Simulation summary

When ordered Mg₀.₅Hg₀.₅PbP₂ (I4̄, #82) is calculated with DFT (PBEsol) (remark: without LO-TO splitting), the highest zone-center phonon frequency is 353 cm⁻¹.
We ran DFT (PBEsol) on CdP₄ (P2₁/c, #14) (remark: without LO-TO splitting) and found that its highest zone-center phonon frequency is 469 cm⁻¹.
We ran PET-MAD-S 1.6 (machine-learned potential) on Cd₃Hg₃Se₂Te₄ (Cm, #8) (remark: without LO-TO splitting) and found that its highest zone-center phonon frequency is 169 cm⁻¹.
We ran rVV10 on CuC₂N₃ (Cmcm, #63) ((001) biaxial strain, ε_∥ = +2%, ε_⊥ = 0) (remark: without LO-TO splitting) and found that its highest zone-center phonon frequency is 2320 cm⁻¹. In experiments on unstrained CuC2N3 (Cmcm), the highest zone-centre phonon is 2294 cm⁻¹ (powder, Raman and infrared spectroscopy).
When NaCuHgSnSe₄ (I4̄, #82) ((110) plane strained biaxially by -1.2%) is calculated with DFT (PBEsol) (remark: without LO-TO splitting), the highest zone-center phonon frequency is 233 cm⁻¹.
When HfZr₃Ti₂N₆ (P3̄m1, #164) is calculated with DFT (PBEsol) (remark: without LO-TO splitting), the highest zone-center phonon frequency is 558 cm⁻¹.
We ran PET-MAD-S 1.6 (machine-learned potential) on Ca₃W₂N₆ (I4/mmm, #139) ((001) biaxial strain, ε_∥ = -3.6%, ε_⊥ = 0) (remark: without LO-TO splitting) and found that its highest zone-center phonon frequency is 914 cm⁻¹.
We ran r2SCAN+D4 on ThOHI (R-3m) (remark: without LO-TO splitting) and found that its highest zone-center phonon frequency is 1224 cm⁻¹.